{"formula": "BaCa2FInO4", "sg": "I4/mcm, tetragonal", "xc": "SevenNet-0 (machine-learned potential)", "volume [Å³/atom]": 15.3}
{"formula": "PbAg2S2", "sg": "I41/amd", "xc": "PBEsol", "volume [Å³/atom]": 22.6}
{"formula": "infinite-layer CuO2Sr", "case": "under an applied pressure of 8 GPa", "xc": "optB88-vdW", "volume [Å³/atom]": 12.6}
{"formula": "Sn4Si7C", "sg": "Pm", "case": "-2% biaxial strain in the (010) plane", "xc": "r2SCAN", "volume [Å³/atom]": 21.8}
{"formula": "Cu5Ge", "sg": "R32", "case": "+1.5% uniaxial strain along [11-20]", "xc": "PBEsol", "volume [Å³/atom]": 11.9}
{"formula": "Pd4RuSc5", "sg": "P4/mmm, tetragonal", "xc": "r2SCAN", "volume [Å³/atom]": 17.5}
{"formula": "chalcopyrite CuGaSe2", "case": "under biaxial strain of +1.6% in the (110) plane", "xc": "HSE06", "volume [Å³/atom]": 22.6, "experiment": "unstrained CuGaSe2 (I-42d): volume 21.76 Å³/atom (293 K, diffraction)"}
{"formula": "Al4Ca2CuGa3", "sg": "P-4m2, tetragonal", "xc": "r2SCAN", "volume [Å³/atom]": 19.2}
{"formula": "Al3NiY3Zn2", "sg": "P-62m, hexagonal", "case": "ε_[0001] = -1%, uniaxial", "xc": "PBEsol", "volume [Å³/atom]": 18.9}
{"formula": "As3Bi3Nb4Ta2", "sg": "Cm, monoclinic", "case": "under biaxial strain of -1.5% in the (100) plane", "xc": "PET-OMat-S (machine-learned potential)", "volume [Å³/atom]": 20.3}
{"formula": "CrPdPtRh", "sg": "P4mm, tetragonal", "case": "under biaxial strain of -3% in the (100) plane", "xc": "PBEsol", "volume [Å³/atom]": 13.1}
{"formula": "AuLaO3", "sg": "Pm-3m, cubic", "xc": "vdW-DF-cx", "volume [Å³/atom]": 14.1, "experiment": "AuLaO3 (Pbcm): volume 15.02 Å³/atom (diffraction)"}
{"formula": "GdPd2P2", "sg": "I4/mmm", "xc": "PBEsol", "volume [Å³/atom]": 16.2}
{"formula": "laitakarite (Bi4Se3)", "sg": "R-3m, rhombohedral", "case": "under biaxial strain of +1% in the (10-10) plane", "xc": "rVV10", "volume [Å³/atom]": 32.2, "experiment": "unstrained Bi4Se3 (R-3m): volume 30.08 Å³/atom (diffraction)"}
{"formula": "Bi2Ga3P", "sg": "P4/mmm, tetragonal", "xc": "r2SCAN", "volume [Å³/atom]": 22.5}
{"formula": "Co7Ni2", "sg": "Immm, orthorhombic", "case": "under biaxial strain of -1% in the (100) plane", "xc": "PBEsol", "volume [Å³/atom]": 10.3}